First-principles data

| formula | symmetry | case | theory | remark | result | measured |
|---|---|---|---|---|---|---|
| Ni2MnGa | #139 | (100) surface, 5.6-Å-thick slab | PBEsol | - | net magnetization 1.06 μB per atom | - |
| AcOCl | #129 | - | r2SCAN+D3(BJ)-ATM | - | average electronic part of the relative permittivity 3.770; long-wavelength refractive index n∞ averaged over polarisation directions 1.942; birefringence Δn (ne − no) -0.036 | - |
| HfZrTi2Nb2N6 | #5 | - | SCAN | doubtful: it includes the strain energy of another functional's geometry | formation energy from the elements -1.70 eV per atom | - |
| InGaAlAs3 | Imm2 | (010) surface, 4.2 Å film | PBE | - | surface energy γ 0.45 J m-2 | - |
| HfTiO4 | #7 | (010) surface, 5.3-Å-thick slab | PBEsol | - | CBM depth below vacuum 4.21 eV | - |
| In2Sb6Se6Te5S | - | sheet | rev-vdW-DF2 | - | CBM depth below vacuum 4.95 eV | - |
| α-RbAlF4 | P4/mbm | (100) surface, 10.4 Å film | PBE | - | ionization energy 7.38 eV | - |
| α-Si3N4 | - | - | HSE06@PBE | - | calculated largest gap near EF 6.128 eV; calculated energy of the lowest unoccupied state relative to the highest occupied state 6.128 eV | optical gap = 5.6 eV (powder, diffuse reflectance edge) |
| L12 PdAu3 | #221 | - | PET-MAD-S 1.6 (machine-learned potential) | - | volume per atom 17.1 Å³ per atom | - |
| α-V2O5 | - | ultrathin sheet, 1 layer thick | PBE+D3(BJ) | - | CBM depth below vacuum 6.66 eV | V2O5 (Pmmn): electron affinity = 6.46 eV |
| Al2O3 | - | (100) film, about 12 Å thick, with Ga for the outermost Al | PBEsol | - | CBM depth below vacuum 3.49 eV | - |
| CsICl2 | #166 | (11-20) surface, 6.0-Å-thick slab | MACE-MPA-0 (machine-learned potential) | - | surface energy γ 0.05 J m-2 | - |
| η2-AlCu | - | - | PBEsol | - | density of electronic states g(E) within roughly 0.2 eV on either side of the Fermi level 0.215 states/eV per atom | - |
| vacancy-ordered double perovskite Cs2ZrI6 | - | - | PBEsol | - | volume per atom 42.7 Å³ per atom | - |
| NaInSe2 | #166 | (11-20) surface, 4.0-Å-thick slab | HSE06@PBE | - | CBM depth below vacuum 3.14 eV | - |
| InGaN2 | #166 | (11-20) surface, 7.8-Å-thick slab | r²SCAN | - | electron work function 4.55 eV | - |